Calculated properties

ordered Ga0.5Al0.5P (R-3m, rhombohedral), (0001) biaxial strain, ε = +3%; LDA; volume per atom: 21.2 Å³ per atom
ilmenite-type nickel(II) titanate; PET-OMat-S (machine-learned potential) (remark: not the ground state); volume per atom: 10.4 Å³ per atom; vs measured: volume = 10.08 Å³/atom (diffraction)
Hf3ZrIr4As4 (P-43m, cubic); BEEF-vdW; volume per atom: 19.4 Å³ per atom
TaPt5 (C2/m, monoclinic); vdW-DF-C09; volume per atom: 15.3 Å³ per atom
Ba2CuAu (P63/mmc, hexagonal), +0.75% strain applied along the [1-100] axis; LDA; volume per atom: 34.1 Å³ per atom
Ga3Al2P4N (R3m); r2SCAN; volume per atom: 18.6 Å³ per atom
4H-tin disulfide; r2SCAN+rVV10; volume per atom: 23.0 Å³ per atom
ordered Ge0.75Si0.25 (P-4m2, tetragonal); optB88-vdW; volume per atom: 23.2 Å³ per atom